Computed values

Crystal; Space group; Case; Functional; Average volume per atom [Å3/atom]; measured
antifluorite dimagnesium plumbide; -; pressurized to 6 GPa; r2SCAN; 23.7; Mg2Pb (Fm-3m) at ambient pressure: volume = 26.38 Å³/atom (293 K, diffraction)
zinc monoxide; No. 216; -; SCAN; 11.8; ZnO (P63mc): volume = 11.90 Å³/atom (298 K, diffraction)
VZr₂CN₂; No. 71; -; PBEsol; 11.1; -
TiMo₂SnS₈; No. 12; (001)-plane biaxial strain: +0.8%; PBE; 21.1; -
KH₂PO₃S; No. 8; -; optB88-vdW; 13.9; volume = 14.40 Å³/atom (293 K, diffraction)
antiperovskite Ni₃ZnN; -; -; BLYP; 11.1; -
Hf₄S₂Se₃Te₃; No. 156; uniaxial [11̄00] strain of +2%; PBE+D3(BJ); 25.5; -
Sc3InAl2N6; P3m1; at 4 GPa; PET-OMAD-S (machine-learned potential); 10.2; -